Formula & Space group & System & Theory & Remark & Result & expt. \\
\hline
CaF2-type PtAl2 & - & - & HSE12s & - & cell volume per atom 17.1 Å3/atom & volume 17.20 Å³/atom (diffraction) \\
AlCo3Pt2 & P2/m & using the FeCo3Pt2 cell parameters & PET-OMat-S (machine-learned potential) & without LO-TO splitting & highest Γ-point phonon frequency 342 cm-1 & - \\
Ti2Rh & I4/mmm & -2% [001] uniaxial strain & mBEEF & - & cell volume per atom 14.9 Å3/atom & - \\
B4PAsSb2 & Pmm2 & at p = 4 GPa & DFT-HSE06 & without LO-TO splitting & highest Γ-point phonon frequency 747 cm-1 & - \\
AlVO4 & Cmcm & - & DFT-PBEsol & - & static dielectric constant κ 9.3 & - \\
TiO2 & R3m & using the MoO2 cell parameters & r2SCAN+D3(BJ) & - & lowest optical phonon frequency at Γ (imaginary shown as negative) -224.9 cm-1 & - \\
LaCo2PbSi & I4mm & - & DFT-HSE06 & - & lowest optical phonon frequency at Γ (imaginary shown as negative) 116.9 cm-1 & - \\
La2RuAgC & P4/mmm & - & SevenNet-0 (machine-learned potential) & without LO-TO splitting & highest Γ-point phonon frequency 629 cm-1 & - \\